{"compound": "AlB2-type HfB2", "space_group": "#191", "system": "spin-unpolarized", "measured": "HfB2 (hexagonal, P6/mmm): formation enthalpy = -336.2 kJ/mol, or -1.161 eV/atom", "method": "r2SCAN+rVV10", "heat of formation [eV per atom]": -1.09}
{"compound": "Cr3Si-type Mo3Pt", "measured": "volume = 15.50 Å³/atom (diffraction)", "method": "r2SCAN+rVV10", "atomic volume [Å3/atom]": 15.4}
{"compound": "CaZr4N5", "space_group": "#87", "method": "DFT (r2SCAN)", "bulk modulus B0 [GPa]": 232}
{"compound": "cubic BAs", "space_group": "#216", "measured": "band gap = 1.82 eV (zincblende)", "method": "r2SCAN+rVV10", "computed band-gap energy [eV]": 1.33}
{"compound": "BaIn", "space_group": "#194", "method": "r2SCAN+rVV10", "calculated density [g/cm³]": 4.43, "E_compound − E_competing phases [meV/atom]": 144, "cohesive energy Ec [eV per atom]": 2.89, "total DOS at the Fermi energy [per eV per atom]": 0.34}
{"compound": "Zn16O15Se", "space_group": "#8", "method": "B3LYP", "computed band-gap energy [eV]": 2.41}
{"compound": "V2RuOs", "space_group": "#225", "method": "DFT (r2SCAN)", "magnetization M [μB/atom]": 0.39}
{"compound": "cinnabar (HgS)", "space_group": "P3221", "system": "Bi on S's site", "method": "the study of a defect (r2SCAN+rVV10, against HSE06's band edges)", "defect formation enthalpy at mid-gap EF under the growth conditions most favourable to the defect [eV]": 1.71}
{"compound": "Sn6GeO8", "space_group": "#216", "method": "DFT (r2SCAN)", "heat of formation [eV per atom]": -1.45}
{"compound": "RbHoO2", "space_group": "R-3m", "method": "DFT (r2SCAN)", "remark": "4f moments left out", "magnetization M [μB/atom]": 0.00}
{"compound": "TmBiPo3", "space_group": "#160", "method": "r2SCAN+rVV10", "atomic volume [Å3/atom]": 36.0}
{"compound": "Ga2AlSb3", "space_group": "#119", "method": "r2SCAN+rVV10", "bulk modulus B0 [GPa]": 56}
{"compound": "LaScPd2Ge2", "space_group": "P-3m1", "system": "(10-13) surface", "method": "DFT (r2SCAN)", "WF [eV]": 3.29}
{"compound": "cadmium dolomite (MgCd(CO3)2)", "method": "G0W0@r2SCAN", "one-shot GW band gap [eV]": 7.03}
{"compound": "Hf5C4N", "space_group": "#71", "method": "DFT (r2SCAN)", "atomic volume [Å3/atom]": 12.3}
{"compound": "AgHg2", "space_group": "I4/mcm", "method": "r2SCAN+rVV10", "calculated density [g/cm³]": 12.96, "cohesive energy Ec [eV per atom]": 1.52, "total DOS at the Fermi energy [per eV per atom]": 0.35}
{"compound": "BaCuS3", "space_group": "#4", "method": "DFT (r2SCAN)", "bulk modulus B0 [GPa]": 44}
{"compound": "MnCo3Ge2", "space_group": "P-3m1", "system": "(11-20) surface, slab: large", "method": "BEEF-vdW, on RPBE's structures", "O adsorption energy (BEEF-vdW) [eV]": -0.49}
{"compound": "Ti2BN", "space_group": "Cmcm", "method": "r2SCAN+rVV10", "magnetization M [μB/atom]": 0.00}
{"compound": "B20 NiSi", "space_group": "#198", "measured": "NiSi (Pnma): formation enthalpy = -89.9 kJ/mol (298 K)", "method": "DFT (r2SCAN)", "heat of formation [eV per atom]": -0.37}
{"compound": "Zr6FeAl2", "space_group": "#189", "system": "(21-30) facet, spin-unpolarized", "method": "DFT (PBEsol)", "surface energy γ [J/m²]": 1.86}
{"compound": "LaIr3B2", "space_group": "P6/mmm", "method": "DFT (r2SCAN)", "heat of formation [eV per atom]": -0.71}
{"compound": "CaNi2P2", "space_group": "#139", "system": "(103) facet, spin-unpolarized", "method": "DFT (r2SCAN)", "surface energy γ [J/m²]": 0.96}
{"compound": "Mg5ZnO6", "space_group": "C2/m", "system": "interstitial O", "method": "the study of a defect in DD-RSH-CAM (on r2SCAN's structures)", "depth of the defect donor level below the conduction band edge (DD-RSH-CAM functional) [eV]": 6.48, "defect acceptor ionization energy EA − EV from DD-RSH-CAM [eV]": 5.68, "DD-RSH-CAM depth of the defect's deepest level from the nearer band edge [eV]": 1.76}
{"compound": "CeCrSbO6", "space_group": "P-31c", "method": "r2SCAN+U", "computed band-gap energy [eV]": 0.96}
{"compound": "chalcopyrite ZnGeP2", "method": "the study of doping limits (r2SCAN, against HSE06's band edges)", "n-type doping limit (E_CBM − EF) [eV]": 0.229, "E_pin(p-type) − E_VBM [eV]": -0.15}
{"compound": "BaGe7P12", "space_group": "#148", "method": "r2SCAN+rVV10", "heat of formation [eV per atom]": 0.00}
{"compound": "CuTaO3", "space_group": "#12", "method": "r2SCAN, averaged at 300 K, over all directions", "direction-averaged hole mass [m0]": 21.29}
{"compound": "Ni2Si", "space_group": "#62", "system": "(210) facet", "method": "BEEF-vdW, on RPBE's structures", "H adsorption energy (BEEF-vdW) [eV]": -0.36, "S adsorption energy (BEEF-vdW) [eV]": -1.56, "ΔE_H* − ΔE_S* from BEEF-vdW [eV]": 1.20}
{"compound": "LaRu3B2", "space_group": "P6/mmm", "method": "DFT-LDA", "elastic shear modulus [GPa]": 109, "Young's modulus (Y) [GPa]": 285}
{"compound": "NiIr7N16", "space_group": "#1", "method": "HSEsol", "computed band-gap energy [eV]": 0.36}
{"compound": "Ag3Ge5P6", "space_group": "I-43m", "method": "a search for surface states (r2SCAN)", "remark": "may differ on a face or cut of like energy", "computed band gap narrowing due to unoccupied surface states [eV]": 0.67, "computed in-gap extent of occupied surface states above the bulk VBM [eV]": 0.00, "computed energy range of the band gap covered by surface states [eV]": 0.66}